Calculations on ZrMoSe3Te (P3m1) (+4.5% shear strain between [1-100] and [0001]) with HSE06 yield a mean density of states in a window of roughly ±0.2 eV centred on EF of 0.233 states/eV per atom.
With HSE06, we obtain for HfVSi2O7 (C2) (pressure: 1.5 GPa) a wavenumber of the lowest-lying optical phonon at the Brillouin zone centre (negative if imaginary) of 141.4 1/cm.
Calculations on Cs2Na2SeTe (P4mm) with r²SCAN yield a mean high-frequency relative permittivity of 3.857, an orientationally averaged refractive index in the long-wavelength limit of 1.964 and an optical anisotropy Δn (ne − no) of -0.017.
Calculations on Mn2AlB2 MAB phase (Cmmm) (+3% (001) biaxial strain) with LDA yield a theoretical band-gap energy of 0.00 eV. In the lab, unstrained Mn2AlB2 (Cmmm) shows a band gap of 0 eV (metallic, no gap).
Calculations on MgGa2SiN4 (I-42m) with r²SCAN yield a unit-cell edge length a of 4.538 angstrom, a c of 8.505 angstrom, a crystal density of 4.700 g/cm³, a nearest-neighbor distance averaged over all atoms of 1.841 angstrom, a d_min(Si–first shell) of 1.752 angstrom and a maximum distance from Si to its first-shell neighbors of 1.752 angstrom.
With vdW-DF3-opt1, we obtain for Ag7Al (Fm-3m) a volume of 16.7 A^3/atom.
With HSE06+BSE, we obtain for MgHf2O5 (Cmcm) a binding energy of the first direct exciton of 0.911 eV, a lowest bright exciton energy of 5.751 eV and a BSE refractive index at 589 nm of 1.917.
Calculations on CdHgZn2Se4 (R3m) with r²SCAN yield a formation energy of -0.65 eV atom⁻¹.
Calculations on Ca2MgSe3 (Immm) with LAK yield a theoretical band-gap energy of 3.07 eV.
With optPBE-vdW, we obtain for Cs6OTeS (P3m1) a theoretical band-gap energy of 1.73 eV.
Calculations on rock-salt ZrC (-3% (110) biaxial strain) with LDA (remark: without LO-TO splitting) yield a highest-frequency Γ mode without LO–TO splitting of 557 1/cm. As measured, unstrained ZrC (Fm-3m) has a zone-centre TO phonon of 13 THz (zone-centre optical mode, TO and LO not distinguished).
Calculations on Cu2TeBr6 (R-3) with optPBE-vdW yield a Voigt–Reuss–Hill shear modulus of 7.04 GPa, a VRH-averaged elastic modulus E of 18.24 GPa, an elastic modulus C11 of 34.61 GPa, an elastic modulus C12 of 13.50 GPa and an elastic modulus C13 of 6.58 GPa.
Calculations on VPtO4 (I41md) with HSE06 (remark: not the ground state) yield a volume of 10.2 A^3/atom.
With revTPSS, we obtain for RuSe2 (P42/mnm) a mean density of states in a window of roughly ±0.2 eV centred on EF of 0.494 states/eV per atom.
Calculations on PtAgCu2 (P2/m) with r²SCAN yield a formation energy of -0.01 eV atom⁻¹.
With r²SCAN, we obtain for ordered Cd0.75Zn0.25Te (P-43m) a volume of 33.5 A^3/atom.
Calculations on W4GaC2As (P-6m2) with optB88-vdW yield a volume of 13.7 A^3/atom.
With evGW0@r2SCAN, we obtain for Ag2CdGeTe2Se2 (C2) (+1.5% (100) biaxial strain) a theoretical min. direct gap of 0.519 eV.
Calculations on Y3Fe2Mg (P4/mmm) with PET-OMat-S (machine-learned potential) yield a Voigt–Reuss–Hill shear modulus of 24.51 GPa, a VRH-averaged elastic modulus E of 62.05 GPa, an elastic modulus C11 of 91.92 GPa, an elastic modulus C12 of 13.99 GPa, an elastic modulus C13 of 28.55 GPa and an elastic modulus C33 of 71.74 GPa.
With LDA, we obtain for Mn4Al3Si (P4/mmm) (+0.75% (001) biaxial strain) a net magnetic moment μ of 0.72 μB per atom.
Calculations on SrAg2GaGe (Imm2) (same cell size and shape as SrZn2GaGe) with r2SCAN+rVV10 yield a theoretical band-gap energy of 0.00 eV.
Calculations on Ba2RuAlO6 (Fm-3m) with v2-sregTM (remark: not the ground state) yield a net magnetic moment μ of 0.30 μB per atom.
Calculations on SrScGa (P4/nmm) with PET-OMAD-S (machine-learned potential) yield a wavenumber of the lowest-lying optical phonon at the Brillouin zone centre (negative if imaginary) of 81.93 1/cm.
Calculations on YGaCO (R-3m) (-4.5% [1-100] uniaxial strain) with HSE06 yield a theoretical min. direct gap of 2.331 eV.